compound, space group, method, result, observed
Rb2ScCl5, P4/mmm, r2SCAN+rVV10, heat of formation -2.4 eV/atom, -
TaMnFe4Ge2, R-3m, PBE, atomic volume 12 Å^3/atom, -
NbI4, Cmc21, r2SCAN+D4, atomic volume 38 Å^3/atom, -
WICl2, Amm2, HSE06, net spin moment 0.0 μB per atom, -
CsSnI3, Pnma, r2SCAN+rVV10, volumetric mass density 4.61 g/cc; energy relative to competing phases 15 meV atom⁻¹; energy of cohesion 2.78 eV/atom, -
L12 VRh3, -, r2SCAN, heat of formation -0.4 eV/atom, -
Yb3S2F4, I4/mmm, PBE, max. atomic moment 0.55 μB; μ0M 0.14 T; spin polarization ratio at the Fermi energy (absolute value) 92 %; E(lowest non-FM order) − E(FM) 2 meV per magnetic atom, -
Fe2TiO6, P312, r2SCAN+U, heat of formation -1.9 eV/atom, -
Sr2SiO4, I4/mmm, r2SCAN, net spin moment 0.0 μB per atom, -
EuMg2Bi2, P-3m1, PBE, shear modulus of elasticity 22 GPa; Young's modulus E 54 GPa, -
cubic CsPbBr3, -, r2SCAN+rVV10, atomic volume 41 Å^3/atom, volume = 40.45 Å³/atom (diffraction)
nadorite (PbSbO2Cl), -, PBE, net spin moment 0.0 μB per atom, -